Benchmark for YRh2Ge2 (I4/mmm)

Lattice constant a
- calculated, DFT-r2SCAN: 4.109 Å
- calculated, DFT-PBEsol: 4.08 Å
- measured: 4.103 Å (CeAl2Ga2 type)

Lattice constant c
- calculated, DFT-PBEsol: 10.26 Å
- calculated, DFT-r2SCAN: 10.3 Å
- measured: 10.207 Å (CeAl2Ga2 type)

Volume
- calculated, DFT-r2SCAN: 17.4 Å³/atom
- calculated, MACE-MPA-0 (machine-learned potential): 17.84 Å³/atom
- calculated, PET-OMat-S (machine-learned potential): 17.78 Å³/atom
- calculated, r2SCAN+rVV10: 17.22 Å³/atom
- calculated, DFT-PBE: 17.75 Å³/atom
- calculated, PET-MAD-S 1.6 (machine-learned potential): 17.35 Å³/atom
- calculated, DFT (LDA): 16.72 Å³/atom
- calculated, DFT-PBEsol: 17.08 Å³/atom
- measured: 17.18 Å³/atom (diffraction)